Computed values

At the DFT (PBEsol) level, SnPdNi2 [P6_3/mmc] shows an incompressibility of 169 GPa.
At the rVV10 level, Mo2SnS5Se [Cm] (-2% equibiaxial strain in (001)) shows a ⟨σ_∥⟩ (tension positive) of -2.062 GPa.
In the lab, unstrained PdSi (B31, Pnma) shows a band gap of 0 eV (a metal, no gap). At the TM level, orthorhombic palladium monosilicide (-2% equibiaxial strain in (001)) shows a calculated bandgap of 0.0 eV.
At the SevenNet-0 (machine-learned potential) level, AlZnNi [P4_2/mmc] shows a Hill-averaged shear modulus G_H of 33.57 GPa, a VRH Young's modulus of 91.05 GPa, an elastic stiffness constant C11 of 170.4 GPa, an elastic stiffness constant C12 of 51.82 GPa, an elastic stiffness constant C13 of 86.25 GPa and an elastic stiffness constant C33 of 162.4 GPa.
According to DFT (PBEsol), LiKS [P4/nmm] (remark: doubtful) has a hole eff. mass (directional harmonic avg.) of 1.098 m0.
According to DFT (PBEsol), In5P4As [I-4m2] has an incompressibility of 64 GPa.
According to DFT (PBEsol), Mo5V3 [P4/mmm] (at 4 GPa) (remark: without LO-TO splitting) has a highest phonon wavenumber at q = 0 (without LO–TO splitting) of 316 cm-1.
At the DFT (PBEsol) level, Fr2AuScBr2Cl4 [I4/mmm] shows a conduction-band effective mass of 0.52 m0.
According to DFT (PBEsol), VCsBr6 [C2/m] (remark: without LO-TO splitting) has a highest phonon wavenumber at q = 0 (without LO–TO splitting) of 217 cm-1.
According to DFT (PBEsol), ScSeCl [F-43m] has a conduction-band effective mass of 1.30 m0.
According to HSE06 hybrid DFT, Cu4PdNb [F-43m] (remark: without LO-TO splitting) has a highest phonon wavenumber at q = 0 (without LO–TO splitting) of 365 cm-1.
Measurements on NiO (Fm-3m) find a volume of 9.12 Å³/atom (diffraction). According to rigid-ion Morse (force field), NiO [R-3m] has an atomic volume of 9 A^3/atom.
According to r2SCAN+D3(BJ)-ATM, Ga6InP4Sb3 [Cm] has a heat of formation of -0.3 eV atom⁻¹.
At the HSE06+D3(BJ) level, AsF3 (arsenic trifluoride) [Pna2_1] (at 1.5 GPa) shows a calculated minimum direct band gap of 6.752 eV.
According to DFT (PBEsol), Cu4BaP2 [Cmmm] (remark: without LO-TO splitting) has a highest phonon wavenumber at q = 0 (without LO–TO splitting) of 344 cm-1.
At the HSE06 hybrid DFT level, V2TiSiC4 [P3m1] shows an incompressibility of 214 GPa.